Calculations on Mn₂MoO₆ (space group No. 136) with r2SCAN+rVV10 yield a magnetic moment per atom of 0.00 Bohr magnetons per atom.
Calculations on RbCr₂OS₂ (space group No. 51) with DFT (r2SCAN) yield a calculated band gap of 0.00 eV.
With HSEsol, we obtain for CsMg₄P₃ (space group No. 123) a calculated band gap of 1.95 eV.
Calculations on hexagonal HgO (space group No. 152) with r2SCAN+rVV10 yield a density of 11.21 g cm⁻³, a ΔE vs. competing phases of -413 meV atom⁻¹ and a cohesive energy of 2.24 eV/atom. Experiment gives it a density of 11.14 g/cm³ (trigonal). Experiment gives HgO (Pnma) a cohesive energy of 401.32 kJ/mol, or 2.0797 eV per atom (298 K).
Calculations on FeO (space group No. 14) with r2SCAN+U yield a magnetic moment per atom of 0.00 Bohr magnetons per atom.
Calculations on K2Cd3Bi4 (space group Cmce) with DFT (r2SCAN) yield a heat of formation of -0.21 eV/atom.
Calculations on RbCo₂O₄ (space group No. 11) with DFT (r2SCAN) (remark: the magnetic order is undecided) yield a largest atomic magnetic moment of 0.41 Bohr magnetons, a magnetic polarization J of 0.13 T, an absolute DOS spin polarization at EF of 100 % and an energy of the lowest non-ferromagnetic order relative to the ferromagnetic state of 0.0 meV per magnetic atom.
With DFT (r2SCAN), we obtain for BaLu₂ZnO₅ (space group No. 127) a heat of formation of -3.03 eV/atom.
Calculations on AlTaO₄ (space group No. 30) with DFT (r2SCAN) yield a V/N of 10.1 A^3/atom. As measured, AlTaO4 (C2/m) has a volume of 11.73 Å³/atom (diffraction).
With DFT (PBE), we obtain for ordered AgBi₃Te₂.₅S₂.₅ (space group No. 6) a calculated minimum direct band gap of 0.43 eV.
With r2SCAN+U, we obtain for CuCoMnF₆ (space group No. 5) a heat of formation of -2.33 eV/atom.
With hybrid DFT (HSE06), we obtain for Na₅Zr₂F₁₃ (space group No. 12) a calculated band gap of 8.59 eV.
With DFT (r2SCAN), we obtain for Ba₂MgB₆O₁₂ (space group No. 166) a V/N of 10.2 A^3/atom. Experiment gives Ba2MgB6O12 (R-3) a volume of 11.57 Å³/atom (293 K, diffraction).
With DFT (r2SCAN), we obtain for LiPtAs (space group No. 194) a magnetic moment per atom of 0.00 Bohr magnetons per atom.
Calculations on Th₃Ir₃Pd₂ (space group No. 63) with DFT (r2SCAN) yield a V/N of 21.0 A^3/atom.
Calculations on Na₄Pd₉Sn₃ (space group No. 221) with DFT (r2SCAN) yield a magnetic moment per atom of 0.00 Bohr magnetons per atom.
With r2SCAN+rVV10, we obtain for Ta₅C₄ (space group No. 164) a heat of formation of -0.72 eV/atom.
With DFT (r2SCAN), we obtain for CdFe₂S₄ (space group No. 113) a magnetic moment per atom of 0.00 Bohr magnetons per atom.
With DFT (r2SCAN), we obtain for Sr₂BiSb₂ (space group No. 139) a V/N of 34.8 A^3/atom.
With DFT (PBE), we obtain for BaEuTe₂ (space group No. 166) a density of 5.74 g cm⁻³, a ΔE vs. competing phases of 16 meV atom⁻¹, a cohesive energy of 3.90 eV/atom and a D(EF) of 0.33 per eV per atom.
Calculations on Li2TiF4 (space group Fd-3m) with r2SCAN+U yield a density of 2.94 g cm⁻³ and a ΔE vs. competing phases of 171 meV atom⁻¹.
With DFT (r2SCAN), we obtain for SrRuNbO₆ (space group No. 162) a largest atomic magnetic moment of 1.41 Bohr magnetons and a magnetic polarization J of 0.00 T.
Calculations on Ca2MgS3 (space group P-3m1) with r2SCAN+rVV10 yield a heat of formation of -2.20 eV/atom.
Calculations on Tl₃Mo₂Cl₉ (space group No. 160) with r2SCAN+U yield a magnetic moment per atom of 0.43 Bohr magnetons per atom.